Calculated properties

ordered Sc0.5In0.5N (P3m1); PBEsol (remark: doubtful); directional harmonic mean hole mass ⟨1/mh*⟩⁻¹: 0.578 m_0
TiAl3-type TaPd3; PET-MAD-S 1.6 (machine-learned potential); lowest optical-branch frequency at the BZ center (negative for an imaginary mode): 119.3 cm^-1
monoclinic Ba2BiTaO6; WC; formation energy per atom: -2.71 eV atom⁻¹
Al4TeS3 (Cm); rVV10; directional harmonic mean hole mass ⟨1/mh*⟩⁻¹: 0.497 m_0; modulus of rigidity (Hill average): 15.39 GPa; polycrystalline Young's modulus (Hill): 39.38 GPa; maximum phonon frequency at Γ (simulation cell): 457.2 cm^-1; enthalpy of mixing ΔH_mix from the P-3m1 end members AlTe and AlS: 43.72 meV atom⁻¹; Poisson's ratio (Hill): 0.279
InCdBiBr2Cl4 (C2); PBEsol; directional harmonic mean hole mass ⟨1/mh*⟩⁻¹: 0.736 m_0; modulus of rigidity (Hill average): 5.33 GPa; polycrystalline Young's modulus (Hill): 14.49 GPa; maximum phonon frequency at Γ (simulation cell): 223.1 cm^-1; enthalpy of mixing ΔH_mix from the P312 end members InCdBiCl6 and InCdBiBr6: 0.647 meV atom⁻¹; Poisson's ratio (Hill): 0.358
LuCuSi (P63mc); PBEsol (remark: without LO-TO splitting); highest Γ-point phonon frequency: 331 cm^-1
Sr2Cu (I4/mmm), on the lattice of Sr2Au; PBEsol; phonon-limited basal-plane resistivity at room temperature: 27.56 μΩ cm; ρc (phonon-limited, 300 K): 23.87 μΩ cm; electron-phonon coupling strength λ: 0.362; 300 K electron mean free path: 6.854 nm
Cs2KCl3 (P-3m1); PBEsol; C33: 22.56 GPa; C44: 12.02 GPa; Poisson's ratio (Hill): 0.295; polycrystalline P-wave velocity: 2.889 km/s; transverse sound velocity vt of the polycrystalline aggregate: 1.559 km/s; Debye temperature ΘD from the average sound velocity: 155.1 K
V2PdCu (P4/mmm); vdW-DF-cx (remark: doubtful: it includes the strain energy of another functional's geometry); formation energy per atom: -0.02 eV atom⁻¹
W2N (Pnnm); rev-vdW-DF2; electronic density of states near the Fermi level (within about 0.2 eV): 0.561 states/eV per atom
Ag2CdGeSe2S2 (P1); PBEsol; modulus of rigidity (Hill average): 15.60 GPa; polycrystalline Young's modulus (Hill): 42.75 GPa; Poisson's ratio (Hill): 0.370; polycrystalline P-wave velocity: 3.738 km/s; transverse sound velocity vt of the polycrystalline aggregate: 1.698 km/s
HfZrVN2 (R3m); PET-OMAD-S (machine-learned potential); incompressibility: 213 GPa
TaNi6Al (P4/mmm); r2SCAN (remark: without LO-TO splitting); highest Γ-point phonon frequency: 331 cm^-1
LuSc3N4 (P-43m); PET-MAD-S 1.6+D3(BJ) (machine-learned potential); atomic volume: 14.7 A^3/atom
ZrPtGe (F-43m); PBEsol; atomic volume: 19.2 A^3/atom; vs experiment: ZrPtGe (Pnma): volume = 16.91 Å³/atom (295 K, diffraction)
ordered Hf0.25Zr0.75O2 (I-42m); PBEsol; atomic volume: 11.1 A^3/atom
CdB2GeO6 (R-3); LDA; directional harmonic mean hole mass ⟨1/mh*⟩⁻¹: 1.588 m_0; modulus of rigidity (Hill average): 76.65 GPa; polycrystalline Young's modulus (Hill): 200.8 GPa; C11: 381.5 GPa; C12: 143.6 GPa
ZrVSn (I4/mmm); r2SCAN; electronic density of states near the Fermi level (within about 0.2 eV): 0.587 states/eV per atom
cassiterite (SnO2), +2.4% uniaxial strain along [100]; PET-OMat-S+D3(BJ) (machine-learned potential); mean phonon thermal conductivity κph at a temperature of 300 K: 34.63 W/m-K; κph(300 K) perpendicular to the c axis: 28.86 W/m-K; c-axis phonon thermal conductivity κph at room temperature: 46.17 W/m-K; isotropic average of the lattice thermal conductivity tensor at room temperature in the absence of isotopic disorder: 36.42 W/m-K; vs experiment: unstrained SnO2 (P42/mnm): thermal conductivity = 0.295 W/(cm K), or 29.5 W/(m K) (ceramic, 338.2 K, 98 wt% SnO2, bulk density 6.5 g/cm3), thermal conductivity = 98 W/(m K) (along c, 300 K); unstrained SnO2 (rutile, P42/mnm): thermal conductivity = 55 W/(m K) (in the basal plane)
LaLuScCd3 (I4/mmm); PBEsol; formation energy per atom: -0.30 eV atom⁻¹
ordered Zn0.5Cd0.5Te (P-4m2), 4 + 4 superlattice; r2SCAN; mean phonon thermal conductivity κph at a temperature of 300 K: 4.314 W/m-K; κph(300 K) perpendicular to the c axis: 4.854 W/m-K; c-axis phonon thermal conductivity κph at room temperature: 3.235 W/m-K; isotropic average of the lattice thermal conductivity tensor at room temperature in the absence of isotopic disorder: 4.406 W/m-K; vs experiment: Zn0.5Cd0.5Te (alloy, F-43m): thermal conductivity = 2.473 W/(m K) (295 K, photopyroelectric diffusivity and effusivity)
SrVZnF6 (P312); r2SCAN; atomic volume: 14.5 A^3/atom
tetragonal AgInS2; PBEsol (remark: without LO-TO splitting); highest Γ-point phonon frequency: 312 cm^-1
InTe (Fm-3m); PET-OMAD-S (machine-learned potential) (remark: without LO-TO splitting); highest Γ-point phonon frequency: 88 cm^-1